Relaxed structures from a DFT study of Rh on Pb's site in Pb2ZrTiO6 (R3m)

They can include metastable forms and reference structures, such as a clean host or a free molecule. Learned potentials proposed many of the starting structures, and made any amorphous part.

A periodic cell (O36Pb11RhTi6Zr6, charge +1), relaxed in r2SCAN with forces of up to 0.31 eV/Å left:
60
Lattice="5.7339 -6.621 -4.7477 -2.867 8.2762 -4.7477 5.7339 6.621 4.7477" pbc="T T T"
O 4.201 2.451 -7.533
Ti 2.843 1.68 -6.209
O 5.699 -1.557 -5.456
O 1.438 5.787 -5.377
O 4.3 5.775 -5.337
O 7.141 5.774 -5.302
O 2.767 3.298 -5.245
O 4.216 0.943 -5.15
Pb 5.733 3.247 -4.851
Pb 0 3.414 -4.847
Zr 2.961 4.964 -3.978
Rh -1.375 7.407 -3.959
Zr 5.666 0.024 -3.922
Zr 8.556 4.95 -3.88
O 7.17 -0.973 -2.919
O 4.2 -0.937 -2.898
O 5.864 1.722 -2.872
O 0.174 1.809 -2.869
O 4.331 4.012 -2.854
O 1.228 4.327 -2.934
O 2.647 6.703 -2.881
O 4.224 8.95 -2.908
O 1.537 9.142 -2.887
O 7.082 4.076 -2.829
O 8.643 6.662 -2.735
O 7.083 8.944 -2.689
Pb 5.887 -3.152 -2.545
Pb 2.739 1.662 -2.471
Pb 8.409 1.772 -2.484
Pb 5.8 6.852 -2.476
Pb 0.444 6.409 -2.427
Ti 2.941 -1.745 -1.647
Ti 2.923 8.375 -1.57
Ti 8.663 -1.587 -1.486
Ti -0.066 3.239 -1.528
Ti 5.686 3.355 -1.494
O 1.359 7.444 -0.666
O 2.817 -0.027 -0.56
O 8.482 0.007 -0.569
O 4.323 2.418 -0.566
O 7.151 2.475 -0.553
O 1.484 2.65 -0.589
O 4.288 7.472 -0.574
O 2.823 9.92 -0.557
O 10.058 2.541 -0.487
O 5.699 4.912 -0.475
O 7.173 7.326 -0.534
O 4.341 12.406 -0.49
Pb 8.455 5.034 -0.165
Pb 5.765 0.152 -0.128
Pb 2.844 4.95 -0.054
Zr 8.716 1.631 0.842
Zr 2.866 1.672 0.843
Zr 5.692 6.656 0.896
O 2.865 3.4 1.866
O 8.505 3.355 1.92
O 4.194 5.722 1.9
O 7.206 5.715 1.868
O 4.285 10.574 1.866
Pb 5.652 3.455 2.227

A periodic cell (O36Pb11RhTi6Zr6, charge +3, atomic moments summing to 1.9 μB), relaxed in r2SCAN with forces of up to 0.17 eV/Å left:
60
Lattice="5.7339 -6.621 -4.7477 -2.867 8.2762 -4.7477 5.7339 6.621 4.7477" pbc="T T T"
O 4.201 2.423 -7.58
Ti 2.8 1.741 -6.207
O 5.613 -1.549 -5.464
O 4.325 5.719 -5.33
O 1.427 5.839 -5.343
O 7.124 5.781 -5.262
O 4.156 0.837 -5.195
O 2.693 3.234 -5.162
Pb 2.941 -1.432 -5.087
Pb 5.719 3.326 -4.882
Pb -0.004 3.437 -4.859
Zr 2.934 5.02 -4.014
Rh -1.43 7.41 -3.985
Zr 5.702 0.079 -3.908
Zr 8.506 4.808 -3.946
O 4.193 -0.968 -2.919
O 7.139 -0.961 -2.885
O 0.172 1.841 -2.891
O 5.788 1.753 -2.863
O 1.154 4.368 -2.942
O 1.461 8.999 -2.887
O 4.204 8.968 -2.897
O 4.21 3.97 -2.811
O 6.978 4.148 -2.807
O 8.752 6.649 -2.85
O 2.694 6.654 -2.793
O 7.1 8.873 -2.701
Pb 5.978 -3.049 -2.631
Pb 8.548 1.724 -2.453
Pb 2.909 1.87 -2.53
Pb 5.735 6.796 -2.476
Pb 0.49 6.432 -2.392
Ti 2.973 -1.798 -1.747
Ti 2.94 8.366 -1.61
Ti 8.714 -1.589 -1.476
Ti -0.026 3.231 -1.522
Ti 5.732 3.358 -1.477
O 4.332 2.322 -0.564
O 1.505 2.684 -0.585
O 7.18 7.243 -0.595
O 1.35 7.419 -0.635
O 4.272 7.449 -0.557
O 8.462 0.002 -0.537
O 7.126 2.45 -0.528
O 10.068 2.509 -0.482
O 2.751 9.879 -0.543
O 2.638 -0.088 -0.443
O 5.582 4.871 -0.415
O 4.309 12.415 -0.415
Pb 5.819 0.215 -0.191
Pb 2.97 5.091 -0.101
Zr 8.753 1.606 0.833
Zr 2.913 1.774 0.864
Zr 5.764 6.68 0.913
O 2.867 3.424 1.917
O 7.178 5.626 1.913
O 4.201 5.782 1.922
O 4.19 10.533 1.913
O 8.471 3.257 2.041
Pb 5.817 3.564 2.123

A periodic cell (O36Pb11RhTi6Zr6, charge -1), relaxed in r2SCAN with forces of up to 0.25 eV/Å left:
60
Lattice="5.7339 -6.621 -4.7477 -2.867 8.2762 -4.7477 5.7339 6.621 4.7477" pbc="T T T"
O 4.054 2.531 -7.622
Ti 2.864 1.698 -6.257
O 4.329 0.831 -5.348
O 4.273 5.728 -5.35
O 7.04 5.683 -5.269
O 1.359 5.816 -5.258
O 5.803 -1.708 -5.242
O 2.808 3.263 -5.225
Pb 0.116 3.318 -4.845
Pb 5.821 3.421 -4.845
Rh -1.627 7.53 -4.177
Zr 5.67 0.04 -3.92
Zr 2.933 4.987 -3.896
Zr 8.636 4.992 -3.915
O 4.2 -0.912 -2.874
O 7.15 -0.95 -2.859
O 7.16 4.024 -2.884
O 1.405 4.114 -2.871
O 4.421 4.058 -2.865
O 2.927 6.74 -2.858
O 4.111 9.187 -2.933
O 5.83 1.71 -2.812
O 8.46 6.729 -2.845
O 1.389 8.979 -2.814
Pb 5.919 -3.159 -2.555
O 7.008 9.003 -2.596
Pb 2.608 1.701 -2.544
Pb 8.368 1.756 -2.509
Pb 0.25 6.553 -2.496
Pb 5.868 6.759 -2.463
Ti 2.92 -1.676 -1.601
Ti 8.666 -1.626 -1.496
Ti -0.054 3.297 -1.495
Ti 5.666 3.316 -1.494
Ti 2.906 8.292 -1.5
O 2.758 0.038 -0.66
O 7.171 2.491 -0.571
O 1.504 2.59 -0.605
O 4.4 7.554 -0.592
O 2.864 9.959 -0.585
O 4.231 12.443 -0.634
O 8.44 -0.043 -0.501
O 4.355 2.469 -0.473
O 10.046 2.499 -0.532
O 5.771 4.954 -0.546
O 7.241 7.342 -0.487
O 1.566 7.454 -0.439
Pb 5.834 0.096 -0.073
Pb 2.7 4.896 -0.065
Pb 8.445 5.049 -0.133
Zr 2.827 1.612 0.829
Zr 8.722 1.636 0.838
Zr 5.655 6.604 0.898
O 7.22 5.724 1.822
O 2.738 3.372 1.859
O 8.485 3.389 1.888
O 4.15 5.733 1.916
O 5.862 8.389 1.863
O 4.409 10.741 1.896
Pb 5.876 3.239 2.181

A periodic cell (O36Pb11RhTi6Zr6, atomic moments summing to 0.9 μB), relaxed in r2SCAN with forces of up to 0.20 eV/Å left:
60
Lattice="5.7339 -6.621 -4.7477 -2.867 8.2762 -4.7477 5.7339 6.621 4.7477" pbc="T T T"
O 4.129 2.497 -7.581
Ti 2.867 1.685 -6.231
O 5.766 -1.634 -5.355
O 2.795 3.292 -5.253
O 7.111 5.725 -5.304
O 1.401 5.794 -5.322
O 4.292 5.757 -5.34
O 4.269 0.887 -5.237
Pb 5.784 3.285 -4.827
Pb 0.069 3.38 -4.825
Rh -1.549 7.491 -4.105
Zr 5.687 0.017 -3.918
Zr 2.957 4.968 -3.923
Zr 8.591 4.958 -3.889
O 7.186 -0.965 -2.888
O 4.199 -0.908 -2.878
O 5.858 1.714 -2.856
O 0.153 1.785 -2.868
O 4.379 4.015 -2.858
O 1.322 4.218 -2.898
O 2.773 6.695 -2.853
O 4.198 9.014 -2.906
O 1.487 9.065 -2.86
O 7.12 4.041 -2.845
O 8.541 6.695 -2.793
O 7.059 8.976 -2.651
Pb 5.887 -3.194 -2.522
Pb 2.712 1.679 -2.485
Pb 8.414 1.769 -2.48
Pb 5.836 6.84 -2.472
Pb 0.389 6.453 -2.447
Ti 2.938 -1.719 -1.63
Ti 8.648 -1.603 -1.486
Ti -0.048 3.258 -1.504
Ti 5.689 3.337 -1.489
Ti 2.919 8.338 -1.536
O 2.778 0.004 -0.616
O 7.161 2.465 -0.556
O 1.499 2.611 -0.589
O 1.455 7.43 -0.569
O 4.339 7.5 -0.571
O 2.83 9.923 -0.556
O 4.274 12.422 -0.569
O 8.481 -0.018 -0.542
O 4.335 2.426 -0.539
O 10.052 2.511 -0.514
O 5.735 4.922 -0.506
O 7.207 7.337 -0.509
Pb 5.794 0.129 -0.085
Pb 8.46 5.052 -0.14
Pb 2.792 4.923 -0.05
Zr 2.859 1.643 0.842
Zr 8.707 1.641 0.854
Zr 5.683 6.643 0.891
O 7.207 5.697 1.843
O 2.828 3.378 1.864
O 8.541 3.379 1.902
O 4.204 5.698 1.91
O 4.341 10.641 1.878
Pb 5.682 3.44 2.243

A periodic cell (O36Pb11RhTi6Zr6, charge +4, atomic moments summing to 2.9 μB), relaxed in r2SCAN with forces of up to 0.20 eV/Å left:
60
Lattice="5.7339 -6.621 -4.7477 -2.867 8.2762 -4.7477 5.7339 6.621 4.7477" pbc="T T T"
O 4.058 2.4 -7.81
Ti 2.76 1.68 -6.175
O 4.465 0.959 -5.49
O 5.57 -1.548 -5.429
O 1.468 5.874 -5.41
O 4.337 5.707 -5.273
O 7.162 5.843 -5.283
O 2.761 3.201 -5.133
Pb 5.592 3.325 -4.895
Pb -0.027 3.422 -4.84
Rh -1.553 7.448 -4.098
Zr 8.445 4.787 -3.963
Zr 2.876 5.043 -3.969
Zr 5.732 0.071 -3.882
O 4.11 -0.884 -2.993
O 0.193 1.881 -2.914
O 1.062 4.514 -2.921
O 8.69 6.65 -2.889
O 4.094 9.103 -2.941
O 7.062 -0.989 -2.803
O 5.729 1.765 -2.846
O 4.138 3.974 -2.752
O 6.906 4.213 -2.807
O 2.79 6.708 -2.805
O 1.185 8.785 -2.733
Pb 5.955 -3.076 -2.57
O 7.074 8.878 -2.63
Pb 8.616 1.64 -2.486
Pb 2.95 1.853 -2.519
Pb 5.776 6.677 -2.461
Pb 0.451 6.631 -2.282
Ti 2.983 -1.74 -1.796
Ti 3.012 8.326 -1.568
Ti 8.728 -1.615 -1.49
Ti 0.006 3.258 -1.531
Ti 5.756 3.346 -1.465
O 1.54 2.701 -0.62
O 4.394 7.54 -0.579
O 2.783 9.912 -0.601
O 2.63 -0.074 -0.487
O 8.422 0.01 -0.523
O 4.388 2.304 -0.475
O 7.176 2.543 -0.537
O 10.089 2.535 -0.453
Pb 8.79 4.922 -0.479
O 7.305 7.212 -0.505
O 1.563 7.29 -0.486
O 5.572 4.912 -0.418
O 4.33 12.451 -0.34
Pb 5.892 0.091 -0.225
Pb 2.978 5.099 -0.135
Zr 8.765 1.578 0.844
Zr 2.917 1.784 0.824
Zr 5.805 6.636 0.956
O 4.109 5.894 1.894
O 8.455 3.284 2.01
O 2.863 3.391 1.955
Pb 5.926 3.401 2.038
O 7.086 5.581 2.044
O 4.11 10.528 1.958

A periodic cell (O36Pb11RhTi6Zr6, charge +1), relaxed in r2SCAN with forces of up to 0.39 eV/Å left:
60
Lattice="5.7339 -6.621 -4.7477 -2.867 8.2762 -4.7477 5.7339 6.621 4.7477" pbc="T T T"
O 4.216 2.451 -7.648
Ti 2.84 1.647 -6.267
O 5.571 -1.653 -5.332
O 4.371 0.939 -5.326
O 2.967 3.339 -5.344
O 1.387 5.738 -5.293
O 4.182 5.94 -5.318
O 7.148 5.897 -5.317
Pb 5.515 3.248 -4.852
Pb 3.243 7.983 -4.764
Zr 5.75 -0.055 -3.991
Zr 2.785 4.829 -3.865
Zr 8.514 5.015 -3.905
O 7.197 -1.007 -2.969
O 2.928 6.73 -2.975
O 4.153 9.044 -2.996
O 4.385 4.117 -2.872
O 7.061 4.107 -2.859
O 7.228 9 -2.875
O 4.213 -0.845 -2.807
O 5.753 1.713 -2.808
O 1.26 4.159 -2.799
O 8.705 6.706 -2.816
O 1.455 9.038 -2.767
Pb -0.153 6.626 -2.564
Pb 5.776 -3.26 -2.484
Pb 8.65 1.822 -2.5
Pb 5.652 6.668 -2.434
Ti 8.655 -1.65 -1.627
Rh 4.371 0.801 -1.578
Ti 2.835 -1.745 -1.503
Ti 0.079 3.283 -1.497
Ti 5.773 3.41 -1.529
Ti 2.786 8.322 -1.526
O 8.314 0.024 -0.594
O 10.041 2.366 -0.584
O 5.699 5.014 -0.566
O 4.321 7.471 -0.617
O 2.9 9.942 -0.593
O 2.842 -0.044 -0.51
O 4.379 2.522 -0.474
O 7.237 2.679 -0.546
O 1.509 7.348 -0.549
O 7.213 7.421 -0.543
O 4.313 12.369 -0.536
O 1.345 2.554 -0.401
Pb 0.066 0.147 -0.075
Pb 8.491 4.973 -0.106
Pb 2.901 5.08 -0.131
Pb 5.563 9.963 -0.036
Zr 2.896 1.663 0.843
Zr 8.643 1.702 0.829
Zr 5.797 6.694 0.904
O 4.268 10.664 1.845
O 8.632 3.398 1.894
O 7.17 5.62 1.889
O 4.156 5.82 1.867
O 5.671 8.406 1.901
O 2.902 3.377 1.973
Pb 5.712 3.314 2.221

A periodic cell (O36Pb11RhTi6Zr6, charge +3, atomic moments summing to 1.8 μB), relaxed in r2SCAN with forces of up to 0.14 eV/Å left:
60
Lattice="5.7339 -6.621 -4.7477 -2.867 8.2762 -4.7477 5.7339 6.621 4.7477" pbc="T T T"
O 4.326 2.338 -7.586
Ti 2.864 1.682 -6.257
O 5.716 -1.625 -5.368
O 2.815 3.352 -5.374
O 4.202 5.872 -5.351
O 4.265 0.821 -5.266
O 1.252 5.808 -5.129
O 7.059 5.79 -5.149
Pb 5.804 3.299 -4.85
Pb -2.763 8.199 -4.782
Zr 5.648 0.015 -3.886
Zr 2.939 4.928 -3.888
Zr 8.643 4.948 -3.919
O -1.128 4.061 -3.016
O 4.598 4.195 -3.015
O 7.26 -0.873 -2.943
O 1.572 8.998 -2.904
O 7.277 9.003 -2.915
O 4.255 -1.04 -2.82
O 5.841 1.732 -2.846
O 2.897 6.626 -2.799
O 8.674 6.65 -2.814
O 4.317 8.901 -2.844
O 7.258 3.996 -2.735
Pb 8.338 1.56 -2.573
Pb 5.851 -3.207 -2.504
O 0.467 1.552 -2.522
O 1.811 3.746 -2.536
Pb 0.015 6.737 -2.493
Pb 5.707 6.669 -2.53
Rh 2.293 1.992 -1.819
Ti 2.888 -1.654 -1.62
Ti 5.746 3.355 -1.58
Ti 8.668 -1.663 -1.501
Ti -0.21 3.409 -1.528
Ti 2.911 8.272 -1.494
O 2.602 0.261 -0.861
O 3.922 2.607 -0.832
O 8.506 0.023 -0.6
O 9.899 2.614 -0.593
O 5.684 4.937 -0.556
O 7.201 7.389 -0.563
O 2.951 9.941 -0.594
O 4.203 12.576 -0.563
O 1.441 7.48 -0.546
Pb 5.777 10.121 -0.475
O 6.955 2.442 -0.41
O 4.287 7.434 -0.438
O 1.28 2.526 -0.315
Pb 8.487 5.163 -0.285
Pb 5.888 -0.079 -0.068
Pb 2.867 5.085 -0.098
Zr 8.613 1.653 0.805
Zr 5.767 6.651 0.872
Zr 2.95 1.672 0.978
O 7.238 5.498 1.729
O 2.843 3.379 1.975
O 4.287 5.709 1.953
O 8.516 3.199 2.162
Pb 5.898 3.449 2.17

A periodic cell (O36Pb11RhTi6Zr6, charge -1), relaxed in r2SCAN with forces of up to 0.27 eV/Å left:
60
Lattice="5.7339 -6.621 -4.7477 -2.867 8.2762 -4.7477 5.7339 6.621 4.7477" pbc="T T T"
O 4.264 2.488 -7.615
Ti 2.831 1.626 -6.239
O 4.335 0.867 -5.356
O 7.193 5.794 -5.352
O 5.604 -1.629 -5.312
O 2.953 3.335 -5.325
O 4.35 5.785 -5.306
O 1.434 5.883 -5.253
Pb 5.571 3.343 -4.864
Pb 3.084 8.11 -4.844
Zr 5.754 -0.006 -3.93
Zr 2.783 4.877 -3.867
Zr 8.54 5.012 -3.9
O 4.104 -0.829 -2.91
O 5.639 1.806 -2.9
O 4.449 4.221 -2.919
O 8.683 6.744 -2.867
O 1.526 8.98 -2.896
O 7.312 9.102 -2.865
O 7.195 -0.882 -2.844
O 1.272 4.115 -2.816
O 7.114 4.08 -2.825
O 2.97 6.633 -2.803
O 4.284 9.059 -2.762
Pb 5.968 -3.438 -2.551
Pb 8.728 1.815 -2.491
Pb 5.481 6.538 -2.498
Pb -0.062 6.695 -2.481
Rh 4.109 0.921 -1.775
Ti 2.895 -1.694 -1.528
Ti 8.63 -1.637 -1.537
Ti 0.051 3.309 -1.493
Ti 5.756 3.34 -1.539
Ti 2.838 8.314 -1.522
O 2.673 -0.015 -0.576
O 8.619 -0.01 -0.56
O 9.937 2.532 -0.578
O 4.219 2.634 -0.591
O 5.683 4.995 -0.585
O 1.425 7.416 -0.562
O 4.339 12.307 -0.574
O 7.094 2.498 -0.513
O 4.285 7.437 -0.529
O 7.212 7.455 -0.506
O 2.881 9.885 -0.517
O 1.246 2.523 -0.367
Pb 0.081 0.113 -0.063
Pb 8.594 4.93 -0.09
Pb 2.939 5.013 -0.078
Pb 5.554 9.954 -0.067
Zr 2.939 1.646 0.78
Zr 8.624 1.641 0.884
Zr 5.79 6.676 0.875
O 4.215 5.695 1.833
O 4.297 10.67 1.845
O 2.808 3.379 1.872
O 8.624 3.401 1.886
O 7.114 5.567 1.889
O 5.591 8.363 1.946
Pb 5.81 3.46 2.228

A periodic cell (O36Pb11RhTi6Zr6, atomic moments summing to 0.9 μB), relaxed in r2SCAN with forces of up to 0.20 eV/Å left:
60
Lattice="5.7339 -6.621 -4.7477 -2.867 8.2762 -4.7477 5.7339 6.621 4.7477" pbc="T T T"
O 4.257 2.457 -7.628
Ti 2.83 1.625 -6.25
O 5.594 -1.645 -5.312
O 4.341 0.875 -5.344
O 2.983 3.335 -5.337
O 1.386 5.802 -5.254
O 7.152 5.815 -5.336
O 4.277 5.858 -5.31
Pb 5.558 3.311 -4.851
Pb 3.133 8.079 -4.738
Zr 5.767 -0.028 -3.964
Zr 2.784 4.848 -3.878
Zr 8.526 5.019 -3.905
O 7.221 -0.912 -2.904
O 4.15 -0.84 -2.872
O 5.671 1.773 -2.876
O 4.436 4.202 -2.907
O 2.978 6.678 -2.905
O 1.505 8.992 -2.855
O 4.238 9.02 -2.876
O 7.296 9.083 -2.863
O 1.279 4.113 -2.804
O 7.102 4.079 -2.834
O 8.685 6.733 -2.849
Pb 5.933 -3.384 -2.537
Pb 8.703 1.822 -2.489
Pb 5.527 6.555 -2.482
Pb -0.104 6.679 -2.521
Rh 4.168 0.898 -1.746
Ti 8.611 -1.626 -1.55
Ti 2.877 -1.734 -1.517
Ti 0.063 3.299 -1.496
Ti 5.784 3.368 -1.526
Ti 2.819 8.327 -1.507
O 2.743 -0.026 -0.558
O 8.501 0.002 -0.56
O 9.962 2.491 -0.58
O 4.267 2.591 -0.563
O 5.689 4.996 -0.571
O 1.449 7.391 -0.575
O 4.287 7.43 -0.569
O 4.307 12.348 -0.567
O 7.14 2.561 -0.52
O 7.214 7.451 -0.51
O 2.903 9.897 -0.534
O 1.27 2.51 -0.379
Pb 0.1 0.131 -0.068
Pb 2.943 5.026 -0.082
Pb 8.585 4.956 -0.092
Pb 5.555 9.964 -0.045
Zr 2.93 1.657 0.819
Zr 8.645 1.665 0.869
Zr 5.79 6.689 0.879
O 4.217 5.705 1.847
O 4.292 10.686 1.844
O 2.804 3.375 1.909
O 8.607 3.402 1.894
O 7.133 5.596 1.887
O 5.597 8.381 1.928
Pb 5.772 3.49 2.216

A periodic cell (O36Pb11RhTi6Zr6, charge +2, atomic moments summing to 0.9 μB), relaxed in r2SCAN with forces of up to 0.14 eV/Å left:
60
Lattice="5.7339 -6.621 -4.7477 -2.867 8.2762 -4.7477 5.7339 6.621 4.7477" pbc="T T T"
O 4.262 2.33 -7.593
Ti 2.911 1.683 -6.275
O 5.753 -1.634 -5.364
O 2.755 3.349 -5.368
Pb 0.203 3.504 -5.253
O 4.156 5.902 -5.338
O 4.192 0.808 -5.207
O 1.192 5.798 -5.092
O 7.002 5.763 -5.106
Pb 5.928 3.347 -4.871
Zr 5.653 0.033 -3.9
Zr 2.987 4.915 -3.894
Zr 8.702 4.954 -3.912
O -1.133 4.049 -2.991
O 4.604 4.174 -3.001
O 7.241 -0.899 -2.934
O 4.255 8.886 -2.851
O 1.504 8.966 -2.894
O 4.273 -1.061 -2.806
O 5.861 1.706 -2.821
O 7.264 3.97 -2.753
O 2.76 6.574 -2.751
O 8.546 6.623 -2.772
O 7.166 8.973 -2.843
Pb 5.93 -3.146 -2.551
Pb 8.325 1.614 -2.559
Pb 0.219 6.736 -2.554
Pb 5.912 6.731 -2.599
O 0.479 1.549 -2.548
O 1.787 3.754 -2.547
Rh 2.329 1.995 -1.857
Ti 2.896 -1.605 -1.604
Ti 5.721 3.363 -1.572
Ti 8.697 -1.652 -1.522
Ti -0.167 3.4 -1.526
Ti 2.951 8.296 -1.506
O 2.622 0.224 -0.828
O 3.947 2.576 -0.826
O 8.47 0.006 -0.568
O 9.933 2.584 -0.575
O 7.165 7.378 -0.561
O 2.852 9.93 -0.578
O 4.147 12.599 -0.567
O 5.701 4.915 -0.532
O 1.413 7.469 -0.541
O 6.964 2.423 -0.412
O 4.233 7.435 -0.396
O 1.292 2.515 -0.325
Pb 8.493 5.204 -0.301
Pb 2.823 5.161 -0.187
Pb 0.105 -0.055 -0.13
Pb 5.911 -0.052 -0.128
Zr 8.626 1.673 0.803
Zr 5.768 6.67 0.853
Zr 2.924 1.673 0.953
O 7.242 5.51 1.735
O 2.798 3.337 2.032
O 4.307 5.698 2.008
Pb 5.942 3.47 2.131
O 8.473 3.192 2.172

A periodic cell (O36Pb11RhTi6Zr6, charge +3, atomic moments summing to 1.9 μB), relaxed in r2SCAN with forces of up to 0.25 eV/Å left:
60
Lattice="5.7339 -6.621 -4.7477 -2.867 8.2762 -4.7477 5.7339 6.621 4.7477" pbc="T T T"
O 3.871 2.531 -7.808
Ti 2.909 1.682 -6.09
O 4.349 0.801 -5.367
O 7.192 5.56 -5.413
O 1.482 5.774 -5.327
O 4.434 5.792 -5.177
O 5.693 -1.829 -5.112
O 2.81 3.204 -5.103
O 4.797 -4.628 -4.994
Pb 5.914 3.417 -4.901
Pb 0.061 3.417 -4.828
Rh 8.003 8.602 -4.181
Zr 8.648 4.984 -3.956
Zr 5.791 0.015 -3.857
Zr 2.958 5.007 -3.909
O 8.336 6.947 -3.227
O 0.126 1.808 -2.875
O 5.908 1.8 -2.901
O 1.258 4.276 -2.85
O 2.798 6.747 -2.872
O 4.284 -0.846 -2.793
O 7.041 4.272 -2.847
O 4.047 9.186 -2.76
O 7.301 -0.813 -2.689
Pb 8.546 1.874 -2.704
O 4.288 4.057 -2.689
O 1.28 8.986 -2.722
Pb 5.534 -3.117 -2.623
O 7.078 9.107 -2.624
Pb 2.92 1.668 -2.488
Pb 5.801 6.481 -2.465
Pb 0.212 6.699 -2.521
Ti 0.176 3.374 -1.575
Ti 8.63 -1.682 -1.506
Ti 2.813 -1.644 -1.515
Ti 5.696 3.318 -1.513
Ti 2.9 8.241 -1.476
O 1.679 2.618 -0.698
O 7.328 2.521 -0.647
O 1.484 7.233 -0.559
O 7.277 7.279 -0.562
O 4.409 12.22 -0.552
O 2.939 -0.058 -0.506
O 4.455 2.336 -0.474
O 5.749 4.902 -0.468
O 4.315 7.422 -0.529
O 2.722 9.723 -0.273
O 9.034 -0.168 -0.181
Pb 5.449 -0.033 -0.141
Pb 2.905 5.015 -0.088
Pb 8.598 5.016 -0.106
Zr 2.769 1.663 0.853
Zr 8.324 1.668 0.869
Zr 5.75 6.666 0.921
O 8.77 3.383 1.803
O 2.878 3.403 1.89
O 7.271 5.679 1.926
O 4.312 5.697 1.957
Pb 5.565 3.504 2.126
O 4.232 10.632 2.07

A periodic cell (O36Pb11RhTi6Zr6, charge +2, atomic moments summing to 0.9 μB), relaxed in r2SCAN with forces of up to 0.23 eV/Å left:
60
Lattice="5.7339 -6.621 -4.7477 -2.867 8.2762 -4.7477 5.7339 6.621 4.7477" pbc="T T T"
O 3.958 2.544 -7.974
O 2.993 -0.055 -7.342
Ti 2.719 1.607 -6.284
O 5.642 -1.658 -5.37
O 4.497 1.051 -5.371
O 2.914 3.336 -5.388
O 4.294 5.803 -5.264
O 7.18 5.834 -5.271
O 1.38 5.96 -5.21
O 4.722 -4.455 -4.994
O 1.663 0.778 -4.969
Pb 5.65 3.317 -4.88
Zr 5.648 -0.021 -3.913
Zr 2.813 4.926 -3.944
Zr 8.551 5.055 -3.911
O 7.149 -1.01 -2.905
O 1.293 3.987 -2.906
O 4.352 3.987 -2.866
O 7.12 4.027 -2.874
O 4.181 9.067 -2.872
O 4.072 -0.754 -2.826
O 5.874 1.68 -2.815
O 3.027 6.625 -2.827
O 1.374 8.841 -2.762
Pb 5.941 -3.312 -2.569
Pb 2.87 1.677 -2.645
Pb 8.351 1.757 -2.646
Pb 5.521 6.598 -2.555
O 6.992 8.819 -2.581
Pb -0.12 6.747 -2.514
O 0.255 1.373 -2.357
Ti -0.044 3.453 -1.682
Ti 2.866 -1.705 -1.597
Ti 8.651 -1.648 -1.501
Ti 5.744 3.32 -1.535
Ti 2.856 8.277 -1.506
O 2.387 0.081 -0.68
O 8.438 -0.03 -0.559
O 7.335 2.596 -0.555
O 5.789 4.972 -0.608
O 4.446 2.396 -0.487
O 1.547 2.616 -0.517
O 1.595 7.28 -0.468
O 4.419 7.483 -0.53
O 2.867 9.846 -0.517
Pb 5.59 10.063 -0.491
O 4.351 12.229 -0.513
Rh 0.569 0.96 -0.372
Pb 8.375 4.996 -0.253
Pb 5.915 -0.143 -0.134
Pb 2.761 5.128 -0.107
Zr 8.668 1.578 0.827
Zr 3.061 1.699 0.852
Zr 5.695 6.593 0.902
O 7.106 5.391 1.818
O 4.145 5.647 1.827
O 2.805 3.266 2.023
O 4.267 10.446 1.958
O 8.691 3.243 2.062
Pb 5.811 3.405 2.241

A periodic cell (O36Pb11RhTi6Zr6, charge +2, atomic moments summing to 1 μB), relaxed in r2SCAN with forces of up to 0.15 eV/Å left:
60
Lattice="5.7339 -6.621 -4.7477 -2.867 8.2762 -4.7477 5.7339 6.621 4.7477" pbc="T T T"
O 3.204 0.296 -7.939
O 1.884 2.487 -7.926
O 4.396 2.491 -7.438
Ti 2.869 1.634 -6.181
O 4.257 0.688 -5.336
O 7.063 5.669 -5.274
O 4.232 5.795 -5.334
O 5.781 -1.774 -5.201
O 2.866 3.217 -5.221
O 1.328 5.766 -5.16
Pb 5.776 3.398 -4.822
Rh -2.248 8.58 -4.293
Zr 8.607 5.021 -4.016
Zr 5.617 -0.02 -3.853
Zr 2.81 4.882 -3.876
O 7.174 -0.888 -2.861
O 5.83 1.782 -2.914
O 4.532 4.188 -2.92
O -1.197 4.25 -2.913
O 3.01 6.699 -2.878
O 7.264 4.104 -2.803
O 1.617 9.082 -2.816
O 4.383 9.151 -2.77
Pb 5.963 -3.226 -2.554
O 4.228 -0.781 -2.609
Pb 8.399 1.699 -2.599
O 1.578 3.963 -2.564
Pb 2.5 1.555 -2.499
Pb 5.572 6.492 -2.525
Pb -0.039 6.571 -2.531
Ti 2.89 -1.786 -1.56
Ti -0.137 3.322 -1.577
Ti 8.681 -1.668 -1.543
Ti 5.701 3.268 -1.539
Ti 2.849 8.213 -1.51
O 9.864 2.567 -0.734
O 7.186 7.404 -0.669
O 4.311 12.168 -0.732
O 4.228 2.477 -0.646
O 5.79 4.92 -0.556
O 4.325 7.38 -0.579
O 8.455 -0.056 -0.536
O 7.114 2.461 -0.525
O 1.491 7.357 -0.549
O 2.949 9.826 -0.456
O 1.119 2.081 -0.358
O 2.431 -0.172 -0.285
Pb 5.978 -0.203 -0.179
Pb 8.408 4.872 -0.187
Pb 5.553 9.824 -0.223
Pb 2.676 5.073 -0.148
Zr 8.729 1.581 0.754
Zr 3.097 1.704 0.852
Zr 5.654 6.544 0.881
O 8.64 3.407 1.811
O 5.788 8.382 1.796
O 2.747 3.391 1.854
O 4.168 5.731 1.934
O 7.257 5.759 1.852
Pb 6.014 3.12 2.124
